First-principles data

NaFeF4 (#147) was studied in r2SCAN, where its maximum atomic magnetic moment μ_max equals 4.01 Bohr magnetons, its J_s equals 0.00 T and its ferromagnetic stabilization energy relative to the lowest competing magnetic order equals -114.2 meV per magnetic atom. D022 Mn3Ge was studied in r2SCAN, where its maximum atomic magnetic moment μ_max equals 3.60 Bohr magnetons, its J_s equals 0.27 T, its Fermi-level spin polarization magnitude equals 57 % and its ferromagnetic stabilization energy relative to the lowest competing magnetic order equals -153 meV per magnetic atom. In experiments on Mn3Ge (I4/mmm), the ordered moment is 3.4 μB (D0_22, for Mn, 298 K, composition Mn3.4Ge, site I) and the saturation magnetisation is 0.09 T (D0_22, 298 K). Within r2SCAN+U, CsMnF4 (#51) is found to have a maximum atomic magnetic moment μ_max of 3.26 Bohr magnetons, a J_s of 0.00 T and a ferromagnetic stabilization energy relative to the lowest competing magnetic order of -8 meV per magnetic atom. In the lab, CsMnF4 (P4/n) shows an ordered moment of 4 μB (for Mn, 2.2 K, neutron powder diffraction). low-temperature orthorhombic La2NiO4 was studied in PBE, where its maximum atomic magnetic moment μ_max equals 1.31 Bohr magnetons, its J_s equals 0.00 T and its ferromagnetic stabilization energy relative to the lowest competing magnetic order equals -189 meV per magnetic atom. Measurements on it find an ordered moment of 1.7 μB (for Ni, roughly, by neutron diffraction).